DFT results

[r²SCAN+rVV10] cubic PtSn2(110)/tetragonal Zr3GeO8(101) (remark: this method failed a lab check: work of separation): work of separation = 0.794 J/m²
[r²SCAN+rVV10] rhombohedral Ti2O3(11-20)/tetragonal PbTiO3(100) (remark: this method failed a lab check: work of separation): work of separation = 1.74 J/m²
[r²SCAN+rVV10] tetragonal Sn(100)/NaCl-type TbTe(100): work of separation = 1.37 J/m², shortest distance across = 3.14 Å, contact potential = 0.755 eV
[r²SCAN+rVV10] bcc V(100)/cubic Fe(100), lattice match 2: work of separation = 6.15 J/m², shortest distance across = 2.46 Å
[r²SCAN+rVV10 with HSE06 band edges] hexagonal AlN(10-10)/tetragonal Ba2TiSi2O8(110) heterojunction: valence offset (film less substrate) = 1.60 eV, conduction offset (film less substrate) = 1.39 eV
[r²SCAN+rVV10] tetragonal LiOH(001)/cubic CsPbF3(100): work of separation = 0.476 J/m², shortest distance across = 1.80 Å, interface dipole = -0.155 eV
[r²SCAN+rVV10 with HSE06 band edges] cubic Na2Se(110)/cubic CeO2(110) heterojunction: valence offset (film less substrate) = 1.81 eV, conduction offset (film less substrate) = 1.28 eV
[r²SCAN+rVV10 with HSE06 band edges] tetragonal CaHCl(001)/cubic InP(100) heterojunction: valence offset (film less substrate) = -2.44 eV, conduction offset (film less substrate) = 1.10 eV
[r²SCAN+rVV10] Fm-3m Cu(110) on F-43m BN(110): shortest distance across = 2.02 Å, interface dipole = -0.349 eV
[r²SCAN+rVV10] face-centered cubic Ag(110)/orthorhombic CaZrO3(001), lattice match 2: shortest distance across = 2.23 Å, interface dipole = 0.520 eV
[r²SCAN+rVV10 with HSE06 band edges] Mo(100) contact to SnSe2 monolayer (remark: the sheet didn't stay whole; this method failed a lab check: a barrier's change between two contacts, against spectra): electron barrier = 0.361 eV, hole barrier = 1.07 eV
[r²SCAN+rVV10 with HSE06 band edges] rhombohedral LiRhO2(0001)/cubic AgCl(110) heterojunction: valence offset (film less substrate) = 0.288 eV, conduction offset (film less substrate) = 1.31 eV
[a dielectric-dependent hybrid with spin–orbit coupling] CaHf0.75Sn0.25O3/BaTiO3 on SrTiO3(001) (remark: this method failed a lab check: barrier for electrons): electron barrier from the first layer into the second = -2.84 eV
[r²SCAN+rVV10] CaCu5-type YCo5(0001)/hexagonal K3P(0001): shortest distance across = 3.34 Å, interface dipole = 2.58 eV
[r²SCAN+rVV10] cubic YB12(111)/rhombohedral Te4O9(0001) (remark: this method failed a lab check: work of separation): work of separation = 2.39 J/m²
[a dielectric-dependent hybrid with spin–orbit coupling] LaSc0.75Y0.25O3–LaScO3 heterointerface on a (001) BaSnO3 substrate: hole barrier from the first layer into the second = -0.0571 eV, calculated first layer's gap = 6.23 eV, calculated second layer's gap = 6.04 eV
[r²SCAN+rVV10] rock-salt MgO(100)/tetragonal InGaP2(001) [zincblende (100)], lattice match 2: work of separation = 0.772 J/m², shortest distance across = 1.99 Å, interface dipole = -1.80 eV
[r²SCAN+rVV10] WC-type MoP(0001)/orthorhombic KCuO2(110): shortest distance across = 2.08 Å, interface dipole = 1.60 eV
[r²SCAN+rVV10] rock-salt NiO(100)/rhombohedral Cs2O(10-14): work of separation = 0.841 J/m², shortest distance across = 2.02 Å, interface dipole = 3.02 eV
[r²SCAN+rVV10 with HSE06 band edges] rhombohedral ZnCO3(10-14)/TiO2(100) [P42/mnm] heterojunction: valence offset (film less substrate) = -0.231 eV, conduction offset (film less substrate) = 2.23 eV
[DFT-r2SCAN] Mo3Ge contact to SiGe(110): interface energy = 1.29 J/m²
[r²SCAN+rVV10 with HSE06 band edges] orthorhombic CrSBr(001)/cubic PbTe(100) heterojunction: valence offset (film less substrate) = -1.85 eV, conduction offset (film less substrate) = -0.498 eV
[r²SCAN+rVV10] R-3m KPrO2(10-14) on R-3c Al2O3(11-23): work of separation = 1.97 J/m², shortest distance across = 1.75 Å, interface dipole = -2.21 eV
[r²SCAN+rVV10] PdSe2O5 in C2/c, #15: volume = 14.3 Å³/atom; vs observed: volume 14.49 Å³/atom (193 K, diffraction)